Calculations on CuIn₃Se₅ (P1) with r²SCAN+rVV10 yield a VB1–VB2 splitting of 0.02 eV.

With r²SCAN shifted to the HSE06 gap, we obtain for CaYCuS3 (P21/m) a n(589 nm) at 34° from the a axis of 2.52, a b-axis refractive index at 589 nm of 2.60 and a refractive index (589 nm, 46° from c) of 2.64.

With DFT-r2SCAN, we obtain for Hf₂PdSb (P2₁/m) a magnitude of e²qQ/h at the Sb site of 54.1 MHz and a highest Sb NQR frequency of 14.5 MHz.

Calculations on ZnAl2VO6 (C2/c) with r²SCAN+U yield a principal component of the electric field gradient at the zinc site of 9.47 ×10²¹ V/m², an electric field gradient asymmetry η at the zinc nucleus of 0.30, a magnitude of e²qQ/h at the Zn site of 27.9 MHz, a highest Zn NQR frequency of 8.24 MHz, a principal component of the electric field gradient at the aluminum site of 1.37 ×10²¹ V/m² and an electric field gradient asymmetry η at the aluminum nucleus of 0.87.

With DFT-r2SCAN, we obtain for Ta2V4C3S3 (C2/c) a magnetic moment of 0.00 μB per atom.

With r²SCAN+rVV10, we obtain for ZnSb₂ (P4₃2₁2) a hole effective mass in the ab plane of 0.68 m_0 and a hole effective mass along the c axis of 0.56 m_0.

Calculations on Tb₇FeI₁₂ (R-3) with r²SCAN+rVV10 shifted to the HSE06 gap (remark: 4f levels left out) yield a calculated offset of the absorption onset above the band gap of 0.18 eV, a threshold energy for direct absorption of 10 per micrometer of 2.32 eV, a direct contribution to the absorption coefficient at 589 nm of 5.1 per μm and an ideal solar cell efficiency η (thickness L = 0.5 μm, direct absorption) of 9.0 %.

Calculations on TiVCrFe (P4mm) with DFT-r2SCAN yield an electron occupation of the 3d subshell per iron atom of 6.8 and an occupied Fe 3d band center relative to the Fermi level of -2.39 eV.

Calculations on Ti8Ge2C3N3 (P-3m1) with DFT-r2SCAN yield a bulk resistivity times mean free path along the axis where the product is largest of 44.5 ×10⁻¹⁶ Ω m².

With r²SCAN+U, we obtain for triclinic iron(III) vanadate (P-1) a bulk modulus B of 97 GPa. In the lab, FeVO4 (P-1) shows a bulk modulus of 80 GPa (give or take 4, by x-ray diffraction under pressure, on a single crystal).

With DFT-HSE06, we obtain for BiAuO₂ (R-3m) a calculated E_gap of 1.58 eV.

Calculations on HfTa₂B₆ (P6/mmm) with DFT-r2SCAN yield a bulk modulus B of 296 GPa.

With DFT-r2SCAN, we obtain for SrLaS₂F (P4/nmm) an electron occupation of the 5d subshell per lanthanum atom of 1.7, a VBM-referenced center of mass of the occupied La 5d partial DOS of -2.53 eV, an electron occupation of the 4f subshell per lanthanum atom of 0.2, a VBM-referenced center of mass of the occupied La 4f partial DOS of -1.27 eV, an electron occupation of the 3p subshell per sulfur atom of 4.8 and a VBM-referenced center of mass of the occupied S 3p partial DOS of -1.44 eV.

Calculations on La2Ni4Sb3P (P-4m2) with DFT-r2SCAN yield a reflectance at 450 nm of 42 %, a reflectance at 550 nm of 48 %, a reflectance at 633 nm of 49 % and a reflectance at 650 nm of 48 %.

With r²SCAN+U shifted to the HSE06 gap, we obtain for BaMnO₂Br (Cmcm) a long-wavelength refractive index of 1.83, an ε_inf of 3.36, a RI at 589 nm of 1.87, a Δn (long-wavelength limit) of 0.164, a birefringence at 589 nm of 0.181 and an Abbe value of 33.

With DFT-r2SCAN, we obtain for SrRh₂SnSb (P4/nmm) a largest magnetic moment from the spin density integrated over an atomic sphere of 0.21 Bohr magnetons.

With r²SCAN with spin–orbit coupling, we obtain for ScTaCo₄ (F-43m) a m_orb(Sc) for M ∥ a of -0.019 Bohr magnetons and a m_orb(Co) for M ∥ a of 0.081 Bohr magnetons.

Calculations on C₁₄H₁₃N₃O₃ (Cc) with DFT-HSE06 yield a calculated E_gap of 2.64 eV.

Calculations on NaBiMnSe3 (P21/m) with r²SCAN+rVV10 yield an average Bader volume of Na of 10.4 Å³, an average Bader volume of Bi of 24.0 Å³, an average Bader volume of Mn of 14.2 Å³ and an average Bader volume of Se of 36.7 Å³.

With r²SCAN+rVV10, we obtain for HgP₁₅ (P-1) an E_hull of 36 meV per atom, a cohesion energy of 3.34 eV per atom, a volumetric mass density of 3.30 g/cc and a heat of formation with spin-orbit effects included of 0.037 eV per atom.

With DFT-r2SCAN, we obtain for MgZrZn₁₁ (C2/m) (remark: metallic, and in good metals electrons carry most of the heat) a Pugh's ductility index (B/G) of 1.59, a longitudinal sound velocity v_L of 4.98 km s⁻¹, a transverse acoustic velocity of 2.91 km s⁻¹, a Debye-averaged speed of sound of 3.23 km s⁻¹, a Debye temperature T_D of 389 K and a minimum phonon thermal conductivity of 0.99 W/mK.

With DFT-r2SCAN, we obtain for RbNa₂SnF₈ (P2/m) a formation energy of -2.70 eV per atom.

With r²SCAN with spin–orbit coupling, we obtain for BiNbO4 (C2/c) a spin-orbit-induced spin splitting in the valence band of 0.00 meV, an α (VB spin splitting) of 0.00 eV Å, a CB spin splitting of 0.00 meV and a CB spin-splitting coefficient α of 0.00 eV Å.

Calculations on YAm₅N₆ (C2/m) with DFT-r2SCAN yield a plasma frequency of 1.97 eV, a Fermi-surface rms average of v_F of 1.68 ×10⁵ m/s, a ρλ of 23.0 ×10⁻¹⁶ Ω m², a lowest Drude plasma frequency of 1.83 eV, a ħω_p (max) of 2.15 eV and a product of resistivity and electron mean free path along the most favourable axis of 19.9 ×10⁻¹⁶ Ω m².

Calculations on Ti5Ru6Al (Immm) with DFT-r2SCAN yield an elastic modulus c44 of 98.2 GPa, an elastic modulus c55 of 155 GPa and an elastic modulus c66 of 98.2 GPa.

With DFT-r2SCAN, we obtain for TaRhAu2 (I-4m2) a DOS at E_F of 0.53 per eV per atom.

With r²SCAN+U, we obtain for Ba3GdFe2O9 (P3m1) a magnetic moment of 0.53 μB per atom.

With DFT-r2SCAN, we obtain for BaTa2As2 (I4/mmm) a DOS at the Fermi level (SOC included) of 0.43 per eV per atom.

Calculations on YScRuPt (P4mm) with DFT-r2SCAN yield a DOS at the Fermi level (SOC included) of 0.25 per eV per atom and a cohesive energy per atom with spin-orbit coupling (SOC) of 5.74 eV per atom.

With r²SCAN+rVV10, we obtain for AcPtI (P-3m1) a Pugh's ductility index (B/G) of 2.79, a longitudinal sound velocity v_L of 2.24 km s⁻¹, a transverse acoustic velocity of 1.10 km s⁻¹, a Debye-averaged speed of sound of 1.24 km s⁻¹, a Debye temperature T_D of 113 K and a minimum phonon thermal conductivity of 0.23 W/mK.

Calculations on CoRhAsO₆ (P-31c) with r²SCAN+U yield a principal component of the electric field gradient at the arsenic site of 2.66 ×10²¹ V/m², an electric field gradient asymmetry η at the arsenic nucleus of 0.00, a magnitude of e²qQ/h at the As site of 20.0 MHz, a highest As NQR frequency of 9.98 MHz, a principal component of the electric field gradient at the oxygen site of -8.37 ×10²¹ V/m² and an electric field gradient asymmetry η at the oxygen nucleus of 0.53.

Calculations on WCoP (P2₁/m) with DFT-r2SCAN yield a Re ε_r at 633 nm wavelength of 8.6 and an absorptive part ε_2 of the complex permittivity for 633 nm light of 25.